Calculated properties

With rev-vdW-DF2, we obtain for a nanosheet of Ga6Te3Se2S a calculated band gap of 1.11 eV. With DFT-r2SCAN, we obtain for tetragonal ordered Cs0.5Li0.5Cl (space group P4/nmm, tetragonal) a calculated band gap of 5.94 eV. Calculations on a (100) film of HfTiGeSi3 (about 9 Å thick (on the ordered crystal's own axes), with Pt for the outermost Ge) with DFT-r2SCAN yield a calculated band gap of 0.00 eV. As measured, LiGe2N3 (Cmc21) has a band gap of 4.16 eV. With DFT-r2SCAN, we obtain for orthorhombic LiGe2N3 (space group Cmc21, orthorhombic) a calculated band gap of 3.33 eV.